Calculated properties

Within PBE, SnGe7Si2 (R3m) (biaxial ε_∥ = +1.5%, (0001) plane) is found to have a length of lattice vector a of 4.150 Å, a lattice parameter c of 49.91 Å, a calculated density of 4.572 g cm⁻³, a mean nearest-neighbour (NN) spacing of 2.483 Å, a distance from silicon to the closest atom in its first coordination shell of 2.428 Å and a largest Si–ligand distance in the first coordination shell of 2.509 Å.
BaPbSn2O6 (Pmm2) (at 16 GPa) was studied in PBE, where its length of lattice vector a equals 4.037 Å, its b-axis lattice constant equals 8.059 Å, its lattice parameter c equals 4.039 Å, its calculated density equals 8.565 g cm⁻³, its mean nearest-neighbour (NN) spacing equals 2.154 Å and its distance from tin to the closest atom in its first coordination shell equals 2.001 Å.
Within r2SCAN, double perovskite LiSr2ReO6 (Fm-3m) (+2% uniaxial strain along [111]) is found to have a length of lattice vector a of 7.879 Å, a calculated density of 6.308 g cm⁻³, a mean nearest-neighbour (NN) spacing of 2.070 Å, a distance from lithium to the closest atom in its first coordination shell of 2.068 Å, a largest Li–ligand distance in the first coordination shell of 2.068 Å and an average Poisson strain of -0.404 %.
CaHfAs2 (R-3m) (biaxial ε_∥ = +1%, (0001) plane) was studied in PBEsol, where its length of lattice vector a equals 3.926 Å, its lattice parameter c equals 20.00 Å, its calculated density equals 6.873 g cm⁻³, its mean nearest-neighbour (NN) spacing equals 2.767 Å, its distance from calcium to the closest atom in its first coordination shell equals 2.916 Å and its largest Ca–ligand distance in the first coordination shell equals 2.916 Å.
Ga4NPAs2 (I-4) (biaxial ε_∥ = +2%, (001) plane) was studied in PBEsol, where its length of lattice vector a equals 5.437 Å, its lattice parameter c equals 10.25 Å, its calculated density equals 5.191 g cm⁻³, its mean nearest-neighbour (NN) spacing equals 2.166 Å, its distance from phosphorus to the closest atom in its first coordination shell equals 2.355 Å and its largest P–ligand distance in the first coordination shell equals 2.355 Å.
Within PBE, Pd (Fm-3m) is found to have a length of lattice vector a of 3.940 Å, a calculated density of 11.55 g cm⁻³ and a mean nearest-neighbour (NN) spacing of 2.786 Å. Experiment gives it a = 3.89 Å (cubic) and a density of 12.02 g/cm³ (wrought metal).
Within PBE, Fe3AlO6 (R3) (+0.8% uniaxial strain along [0001]) is found to have a length of lattice vector a of 4.965 Å, a lattice parameter c of 13.82 Å, a calculated density of 4.904 g cm⁻³, a mean nearest-neighbour (NN) spacing of 1.914 Å, a distance from aluminum to the closest atom in its first coordination shell of 1.887 Å and a largest Al–ligand distance in the first coordination shell of 1.984 Å.
Within r2SCAN, Hf4CN3 (I4/mmm) (at 12 GPa) is found to have a length of lattice vector a of 4.479 Å, a lattice parameter c of 8.987 Å, a calculated density of 14.15 g cm⁻³, a mean nearest-neighbour (NN) spacing of 2.227 Å, a distance from hafnium to the closest atom in its first coordination shell of 2.205 Å and a largest Hf–ligand distance in the first coordination shell of 2.288 Å.
Within rev-vdW-DF2, V2Se2Te (R3m) is found to have a length of lattice vector a of 3.601 Å, a lattice parameter c of 28.22 Å, a calculated density of 6.090 g cm⁻³ and a mean nearest-neighbour (NN) spacing of 2.574 Å.
WMoN2 (P6_3/mmc) was studied in r2SCAN, where its length of lattice vector a equals 2.852 Å, its lattice parameter c equals 11.50 Å, its calculated density equals 12.62 g cm⁻³, its mean nearest-neighbour (NN) spacing equals 2.160 Å, its distance from tungsten to the closest atom in its first coordination shell equals 2.134 Å and its largest W–ligand distance in the first coordination shell equals 2.134 Å.
GaAlN2 (P3m1) (biaxial ε_∥ = -3%, (0001) plane) was studied in PBE, where its length of lattice vector a equals 3.077 Å, its lattice parameter c equals 15.64 Å, its calculated density equals 4.845 g cm⁻³, its mean nearest-neighbour (NN) spacing equals 1.897 Å, its distance from gallium to the closest atom in its first coordination shell equals 1.915 Å and its largest Ga–ligand distance in the first coordination shell equals 1.973 Å.
Within PBE, Nb9Mn2Ni2Ge (I4/mcm) is found to have a length of lattice vector a of 13.28 Å and a lattice parameter c of 5.108 Å.
1T-HfS2 (P-3m1) (-1% uniaxial strain along [1-100]) was studied in PBE+D3(BJ), where its length of lattice vector a equals 3.573 Å, its lattice parameter c equals 5.764 Å, its calculated density equals 6.284 g cm⁻³, its mean nearest-neighbour (NN) spacing equals 2.528 Å, its distance from hafnium to the closest atom in its first coordination shell equals 2.528 Å and its largest Hf–ligand distance in the first coordination shell equals 2.535 Å. Experiment gives unstrained HfS2 (1T layered, P-3m1) a = 3.63, c = 5.86 Å. Experiment gives unstrained HfS2 (hexagonal, P-3m1) a density of 6.03 g/cm³ (theoretical density).
Within PBE, Cs4HgCdTe2 (R-3m) (+2% biaxial strain in the (0001) plane) is found to have a length of lattice vector a of 6.588 Å, a lattice parameter c of 31.37 Å, a calculated density of 4.647 g cm⁻³, a mean nearest-neighbour (NN) spacing of 3.914 Å, a distance from mercury to the closest atom in its first coordination shell of 3.910 Å and a largest Hg–ligand distance in the first coordination shell of 4.018 Å.
Within PBEsol, GdCo3B2 (P6/mmm) is found to have a length of lattice vector a of 4.973 Å, a lattice parameter c of 2.966 Å, a calculated density of 9.298 g cm⁻³ and a mean nearest-neighbour (NN) spacing of 2.198 Å. In the lab, GdCo3B2 (P6/mmm) shows a = 5.066, c = 3.022 Å (polycrystal, X-ray diffraction).
Within PBE, La2ScAlO6 (P4/mmm) is found to have a length of lattice vector a of 5.541 Å, a lattice parameter c of 3.989 Å, a calculated density of 6.044 g cm⁻³, a mean nearest-neighbour (NN) spacing of 2.087 Å, a distance from lanthanum to the closest atom in its first coordination shell of 2.770 Å and a largest La–ligand distance in the first coordination shell of 2.797 Å.
Within PBEsol, Sn2Si3C2Ge3 (R3m) is found to have a length of lattice vector a of 3.741 Å, a lattice parameter c of 47.08 Å, a calculated density of 4.922 g cm⁻³, a mean nearest-neighbour (NN) spacing of 2.199 Å, a distance from tin to the closest atom in its first coordination shell of 2.170 Å and a largest Sn–ligand distance in the first coordination shell of 2.271 Å.
Within PBEsol, Na6CSe (P-6m2) is found to have a length of lattice vector a of 4.866 Å, a lattice parameter c of 8.746 Å, a calculated density of 2.120 g cm⁻³ and a mean nearest-neighbour (NN) spacing of 2.659 Å.
Sr3HfTi2O9 (P4/mmm) (+0.8% biaxial strain in the (110) plane) was studied in r2SCAN, where its length of lattice vector a equals 4.000 Å, its lattice parameter c equals 11.99 Å, its calculated density equals 5.897 g cm⁻³, its mean nearest-neighbour (NN) spacing equals 2.137 Å, its distance from titanium to the closest atom in its first coordination shell equals 1.938 Å and its largest Ti–ligand distance in the first coordination shell equals 2.000 Å.
Ti6GaAs (P-6m2) (biaxial ε_∥ = +1%, (0001) plane) was studied in PBEsol, where its length of lattice vector a equals 5.663 Å, its lattice parameter c equals 4.527 Å, its calculated density equals 5.703 g cm⁻³, its mean nearest-neighbour (NN) spacing equals 2.775 Å, its distance from gallium to the closest atom in its first coordination shell equals 2.782 Å and its largest Ga–ligand distance in the first coordination shell equals 2.832 Å.
Within r2SCAN, InNa3O2 (Pmmm) is found to have a length of lattice vector a of 3.366 Å, a b-axis lattice constant of 4.407 Å, a lattice parameter c of 6.887 Å, a calculated density of 3.507 g cm⁻³ and a mean nearest-neighbour (NN) spacing of 2.252 Å.
Within r2SCAN, orthorhombic perovskite NaMgF3 (biaxial ε_∥ = +1.5%, (001) plane) is found to have a length of lattice vector a of 5.561 Å, a b-axis lattice constant of 7.735 Å, a lattice parameter c of 5.262 Å, a calculated density of 3.060 g cm⁻³, a mean nearest-neighbour (NN) spacing of 2.046 Å and a distance from magnesium to the closest atom in its first coordination shell of 1.983 Å. Experiment gives NaMgF3 (Pnma) a = 5.489, b = 7.669, c = 5.362 Å (300 K, diffraction, on the paper's own axes). Experiment gives unstrained NaMgF3 (neighborite, Pnma) a density of 3.03 g/cm³ (measured specific gravity).
Within PBEsol, Li2MnF6 (P4_2/mnm) (biaxial ε_∥ = -1.6%, (001) plane) is found to have a length of lattice vector a of 4.497 Å, a lattice parameter c of 8.859 Å, a calculated density of 3.389 g cm⁻³, a mean nearest-neighbour (NN) spacing of 1.846 Å, a distance from fluorine to the closest atom in its first coordination shell of 1.810 Å and a largest F–ligand distance in the first coordination shell of 2.040 Å.
LaYO3 (P3m1) (-1.2% biaxial strain in the (11-20) plane) was studied in PBE, where its length of lattice vector a equals 3.790 Å, its lattice parameter c equals 5.975 Å, its calculated density equals 6.089 g cm⁻³, its mean nearest-neighbour (NN) spacing equals 2.323 Å, its distance from yttrium to the closest atom in its first coordination shell equals 2.220 Å and its largest Y–ligand distance in the first coordination shell equals 2.245 Å.
In2GaSb3 (Cc) (biaxial ε_∥ = +1%, (010) plane) was studied in r2SCAN, where its length of lattice vector a equals 13.70 Å, its b-axis lattice constant equals 7.784 Å, its lattice parameter c equals 8.784 Å, its calculated density equals 5.505 g cm⁻³, its mean nearest-neighbour (NN) spacing equals 2.726 Å and its distance from antimony to the closest atom in its first coordination shell equals 2.666 Å.
LaYAl2S6 (R32) (biaxial ε_∥ = +1.2%, (0001) plane) was studied in PBEsol, where its length of lattice vector a equals 6.754 Å, its lattice parameter c equals 14.96 Å, its calculated density equals 3.996 g cm⁻³, its mean nearest-neighbour (NN) spacing equals 2.466 Å, its distance from yttrium to the closest atom in its first coordination shell equals 2.700 Å and its largest Y–ligand distance in the first coordination shell equals 2.700 Å.
CoNi3B2 (C2) (-2.4% biaxial strain in the (100) plane) was studied in PBE, where its length of lattice vector a equals 6.703 Å, its b-axis lattice constant equals 4.853 Å, its lattice parameter c equals 6.376 Å, its calculated density equals 8.322 g cm⁻³, its mean nearest-neighbour (NN) spacing equals 2.073 Å and its distance from boron to the closest atom in its first coordination shell equals 2.056 Å.
Ga3AlN4 (Pm) (+1% biaxial strain in the (001) plane) was studied in PBEsol, where its length of lattice vector a equals 5.193 Å, its b-axis lattice constant equals 3.196 Å, its lattice parameter c equals 5.442 Å, its calculated density equals 5.371 g cm⁻³, its mean nearest-neighbour (NN) spacing equals 1.925 Å and its distance from gallium to the closest atom in its first coordination shell equals 1.940 Å.
Within LDA, In2PAs (P3m1) is found to have a length of lattice vector a of 4.185 Å, a lattice parameter c of 6.883 Å, a calculated density of 5.337 g cm⁻³ and a mean nearest-neighbour (NN) spacing of 2.551 Å.
GeSi3O8 (C2) was studied in PBE, where its length of lattice vector a equals 7.198 Å, its b-axis lattice constant equals 7.194 Å, its lattice parameter c equals 7.101 Å, its calculated density equals 2.573 g cm⁻³, its mean nearest-neighbour (NN) spacing equals 1.639 Å and its β angle of the conventional unit cell equals 90.29 deg.
Within r2SCAN, cubic CsCaBr3 is found to have a length of lattice vector a of 5.714 Å, a calculated density of 3.672 g cm⁻³ and a mean nearest-neighbour (NN) spacing of 3.094 Å. Experiment gives CsCaBr3 (Pm-3m) a = 5.69 Å. Experiment gives CsCaBr3 (Pm-3m) a density of 3.72 g/cm³ (Eu2+-doped).
Pb5S4Se (I4/mmm) (at 3 GPa) was studied in LDA, where its length of lattice vector a equals 4.107 Å, its lattice parameter c equals 29.03 Å, its calculated density equals 8.434 g cm⁻³, its mean nearest-neighbour (NN) spacing equals 2.880 Å, its distance from lead to the closest atom in its first coordination shell equals 2.865 Å and its largest Pb–ligand distance in the first coordination shell equals 2.968 Å.